{"compound": "ZrGe3Si2N8", "space_group": "R-3m", "method": "GLLB-SC", "remark": "doubtful", "hole mass (harmonic mean over directions) [m_e]": 0.680}
{"compound": "InBa2PO6", "space_group": "Fm-3m", "method": "DD-r²SCANH", "calculated band gap [eV]": 3.26}
{"compound": "Al3P2As", "space_group": "P-4m2", "method": "TASK", "mean electron effective mass [m_e]": 0.33}
{"compound": "SnGe2Se6", "space_group": "C2/m", "method": "rVV10", "density [g/cm³]": 5.494, "mean distance to the nearest neighbour [Å]": 2.653, "lattice constant a [Å]": 12.11, "lattice constant b [Å]": 3.809, "lattice constant c [Å]": 10.51, "β of the conventional cell [°]": 113.1}
{"compound": "VGdO4", "space_group": "P4/nbm", "method": "hybrid DFT (HSE06)", "remark": "without LO-TO splitting", "highest zone-center phonon frequency [cm-1]": 850, "measured": "VGdO4 (I41/a): highest zone-centre phonon = 830 cm⁻¹ (Raman)"}
{"compound": "Ru2CaS5O", "space_group": "Cm", "method": "DFT (r2SCAN)", "bulk modulus [GPa]": 85}
{"compound": "ordered InAs0.8Sb0.2", "space_group": "R3m", "method": "sX-LDA", "calculated band gap [eV]": 0.00}
{"compound": "Zn6TeS4Se", "space_group": "Cm", "method": "PET-OMAD-S+D3(BJ) (machine-learned potential)", "volume [Å³/atom]": 20.4}